Hf₄CrCN₄ (#160); PBEsol; volume per atom 10.9 Å³/atom
LiMnSeTe (#8), +1.5% axial strain in the [100] direction; PBEsol; volume per atom 24.2 Å³/atom
ordered W₀.₂₅Mo₀.₇₅Se₂ (#187); GFN1-xTB (tight binding); volume per atom 19.7 Å³/atom
CdZnHf4O10 (Amm2); r2SCAN; volume per atom 13.8 Å³/atom
Ca₃FeN₃ (#176), (0001) biaxial strain, ε = -0.5%; PBEsol; volume per atom 15.3 Å³/atom
Li₂MnN₂ (#164); r2SCAN; volume per atom 8.3 Å³/atom
Pb₃Ti₂SnO₉ (#123), under 12 GPa pressure; MACE-MPA-0 (machine-learned potential); volume per atom 12.2 Å³/atom
ordered KCd₀.₅Hg₀.₅Cl₃ (#123), under 3 GPa pressure; PBE; volume per atom 27.0 Å³/atom
ZnGa₂Se₄ (#40); PET-OMat-S (machine-learned potential); volume per atom 25.2 Å³/atom
ordered PtPdGe₀.₅Si₀.₅ (#8), +2.4% axial strain in the [010] direction; r2SCAN; volume per atom 16.0 Å³/atom
BiSb₃SeTe₅ (#44); PET-OMAD-S (machine-learned potential); volume per atom 30.1 Å³/atom
LiSbCr2O6 (Cmm2); PBE+U; volume per atom 12.6 Å³/atom
ordered AlAs₀.₅Sb₀.₅ (#160), (101̄0) biaxial strain, ε = +2.4%; PBEsol; volume per atom 26.9 Å³/atom
AuAg₇InGa (#6); vdW-DF-C09; volume per atom 17.3 Å³/atom
In5AlP2As4 (Pm), -2.4% biaxial strain in the (001) plane; PET-MAD-S 1.6 (machine-learned potential); volume per atom 25.6 Å³/atom
VNbCN (#156); PET-OMat-S (machine-learned potential); volume per atom 10.0 Å³/atom
RuNiGe2 (P21); PBEsol; volume per atom 13.2 Å³/atom
Hg₄Zn₂Se₃Te₃ (#6), (100) biaxial strain, ε = +3%; PET-OMat-S (machine-learned potential); volume per atom 32.3 Å³/atom
CdHfAs₂O₈ (#119), (001) biaxial strain, ε = -1.6%; CHGNet 0.3.0 (machine-learned potential); volume per atom 12.4 Å³/atom
Ti4Si3Ge (P2/m), +2.4% biaxial strain in the (001) plane; PBEsol; volume per atom 15.0 Å³/atom
Li₈GeO₆ (#185), +0.5% axial strain in the [11̄00] direction; PET-OMat-S (machine-learned potential); volume per atom 9.6 Å³/atom [experimental value: unstrained Li8GeO6 (P63cm): volume = 9.37 Å³/atom (diffraction)]
ordered Hg₀.₂₅Zn₀.₇₅Te (#156), (112̄0) biaxial strain, ε = +3%; PBE; volume per atom 32.9 Å³/atom
ordered ZnS₀.₅Se₀.₅ (#156), (0001) biaxial strain, ε = +3%; Stillinger-Weber (force field); volume per atom 22.2 Å³/atom
3C-GaP; PET-MAD-S 1.6 (machine-learned potential); volume per atom 20.2 Å³/atom [experimental value: volume = 20.24 Å³/atom (diffraction)]